DFT results

[r2SCAN] LiCrS2(10-10) in P63mc: specific surface energy = 0.99 J/m2
[r2SCAN] In2HfGeTe6 in P21/m: enthalpy of formation = -0.49 eV atom⁻¹
[r2SCAN] Sr5Sn2Ge in I4/mcm (remark: the magnetic order is undecided): maximum local magnetic moment = 0.07 μ_B, magnetization = 0.01 T, abs((N_↑ − N_↓)/(N_↑ + N_↓)) at E_F = 30 %
[r2SCAN+U] CoGaGeO5 in P4/nmm: computed bandgap = 1.40 eV
[r2SCAN] Mg3CrRu2 in I-4m2: compression modulus = 83 GPa
[r2SCAN+U] Cu3PdO4 in Pmmm: computed minimum direct band gap = 1.29 eV
[r2SCAN+U] MgTi3O4 in Pm-3m: shear modulus μ = 95 GPa, modulus of elasticity in tension = 239 GPa
[r2SCAN] LiMnNiGe(210) in F-43m: specific surface energy = 1.44 J/m2
[r2SCAN+U] Sr2YCoO5 in Cc: calculated density = 5.66 g/cm3, decomposition energy (negative if stable) = 25 meV per atom
[r2SCAN] Th2OsAl3 in P63/mmc: shear modulus μ = 47 GPa, modulus of elasticity in tension = 124 GPa
[r2SCAN+U] tungsten dioxide in Pmna: V/N = 12.3 Å³ per atom; vs observed: WO2 (P21/c): volume = 11.09 Å³/atom (diffraction)
[r2SCAN] Sr2BiAlO5 in Pc: calculated density = 5.56 g/cm3, cohesive energy = 5.30 eV atom⁻¹